Calculated properties

a Pourbaix diagram (r2SCAN, with tabulated energies of ions and oxides) predicts that Ag26W7O34 in No. 3 (pH: 7) has a Gibbs free energy relative to the stable Pourbaix phases at 1.23 V and pH 7 of 0.15 eV atom⁻¹, a fraction of non-O, non-H atoms dissolved or released as gas at pH 7 and 1.23 V of 100 % and a volume ratio of oxygen-containing solid products to the parent phase at pH 7 and 1.23 V of 0.0.
a Pourbaix diagram (r2SCAN, with tabulated energies of ions and oxides) gives Y3Cu4 in No. 71 (pH: 7) a Gibbs free energy relative to the stable Pourbaix phases at 1.23 V and pH 7 of 4.79 eV atom⁻¹, a fraction of non-O, non-H atoms dissolved or released as gas at pH 7 and 1.23 V of 43 % and a volume ratio of oxygen-containing solid products to the parent phase at pH 7 and 1.23 V of 0.6.